DFT results

Fe2AlB2 (Cmmm) by MACE-MPA-0 (machine-learned potential) → cell volume per atom 8.6 Å³/atom; vs observed: volume = 9.28 Å³/atom (diffraction)
ReB2-type WB2 by DFT (r2SCAN) → D(E) averaged from about 0.2 eV below to about 0.2 eV above E_F 0.115 states/eV per atom
HfPt9Zn2 (P4/mmm), Pd substitutional on Pt (PdPt) (site 3 of 4), 1 of 18 replaced by DFT (PBEsol) → D(E) averaged from about 0.4 eV below to about 0.4 eV above E_F 0.683 states/eV per atom
Ca3HfTi2Ir3Ga3 (Imm2) by AM05 → direction-averaged hole mass m_h (harmonic mean) 0.870 m₀
CrBr2 (P4_2/mnm), (001) face, 9.4-Å-thick slab by HISS → calculated band gap 3.29 eV
LiLuNiGe (F-43m), neutral missing Li atom (VLi), 32 atoms per supercell by OFR2 → calculated largest energy gap near the Fermi level 0.459 eV, calculated HOMO-LUMO gap 0.000 eV
Sn2Si5GeC2 (Cm) by DFT (r2SCAN) → density 4.403 g/cm3, average nearest-neighbor distance 2.122 angstrom, unit-cell parameter a 13.16 angstrom, unit-cell edge length b 3.238 angstrom, cell length c 9.877 angstrom, lattice angle β of the conventional cell 121.7 °
A15 Nb3Ge (Pm-3n), Rh substitutional on Ge (RhGe), 1 of 8 replaced by hybrid DFT (HSE06) → substitution energy -0.07 eV
SrCaCr2O8 (I-4m2) by SG4 → relative permittivity ε_r (electronic contribution, averaged over directions) 3.377, mean long-wavelength refractive index 1.838, Δn (n_e − n_o) 0.122
Ga8P2As3Sb3 (Pm) by DFT (r2SCAN) → unit-cell parameter a 8.209 angstrom, unit-cell edge length b 4.096 angstrom, cell length c 11.56 angstrom
Zr2N2Te (P6_3/mmc) by PET-OMAD-S (machine-learned potential) → bulk modulus K 137 GPa
Ca2LaBiO6 (R-3) by DFT (PBEsol) → bulk modulus K 111 GPa